Calculated properties

Compound	Space group	Method	Cell volume per atom [Å3/atom]	expt.
monoclinic CsCu$_3$Zn$_2$V$_2$O$_{10}$Cl	C2	r2SCAN	15.6	-
Cr2CoC	Pnma	r2SCAN	10.0	-
trigonal Ba$_3$CaRh$_2$O$_9$	P$\bar{3}$m1	r2SCAN	13.9	-
Rb2Li2CeO4	C2/m	r2SCAN	15.3	-
SrYAgCl6	P-31c	r2SCAN+rVV10	28.1	-
Ce2NdTb3N6	C2/m	r2SCAN	15.7	-
RuNaK2F6	P21/c	r2SCAN	14.6	-
orthorhombic CaRuGa$_2$	Cmcm	r2SCAN	19.1	-
monoclinic Rb$_3$SbAt	C2/m	r2SCAN+rVV10	48.1	-
tetragonal KAtBr$_4$	I4/mcm	r2SCAN+rVV10	36.6	-
orthorhombic KBa$_2$UO$_5$	Immm	r2SCAN+U	19.7	-
monoclinic La$_3$ScMg	C2/m	r2SCAN	31.8	-
Hf5AlSn2	I4/mcm	r2SCAN	21.0	-
RhGeO4	I41md	r2SCAN	9.9	-
orthorhombic Rb$_4$ClF$_3$	Cmmm	r2SCAN+rVV10	25.0	-
triclinic K$_2$Mn(SeO$_4$)$_2$·2H$_2$O	P$\bar{1}$	r2SCAN+U	12.8	-
Pt2Ga3	P-3m1	r2SCAN	16.4	volume 15.95 Å³/atom (diffraction)
triclinic Cs$_2$Mo$_2$O$_5$(HAsO$_4$)$_2$·H$_2$O	P$\bar{1}$	r2SCAN	15.0	-
KGaBiH	P3m1	r2SCAN+rVV10	25.2	-
LiSc2SnO	P4/mmm	r2SCAN	16.2	-
monoclinic Cs$_2$Hg$_3$I$_8$	Cm	r2SCAN+rVV10	44.6	volume 45.23 Å³/atom (294 K, diffraction)
triclinic KIBr$_6$	P1	r2SCAN+rVV10	34.9	-
triclinic TlInP$_2$Se$_6$	P$\bar{1}$	r2SCAN+rVV10	26.6	volume 26.06 Å³/atom (175 K, diffraction)
FeAsP	Pmn21	r2SCAN	13.8	-
monoclinic Tl$_3$TeBr$_7$	Cm	r2SCAN+rVV10	36.2	-
YPd8Ga4	I4/mmm	r2SCAN	15.7	-
SrCaAuP	F-43m	r2SCAN	24.6	-
Rb2KMoO4	C2	r2SCAN+U	20.3	-
rhombohedral Mn$_3$Nb(PO$_4$)$_6$	R3	r2SCAN+U	12.4	-
La3Ru2Zn9	Immm	r2SCAN	18.8	-
orthorhombic Sc$_5$Pd$_2$	Ibam	r2SCAN	20.9	-
cubic Eu$_3$CdO	Pm$\bar{3}$m	r2SCAN+rVV10	25.0	-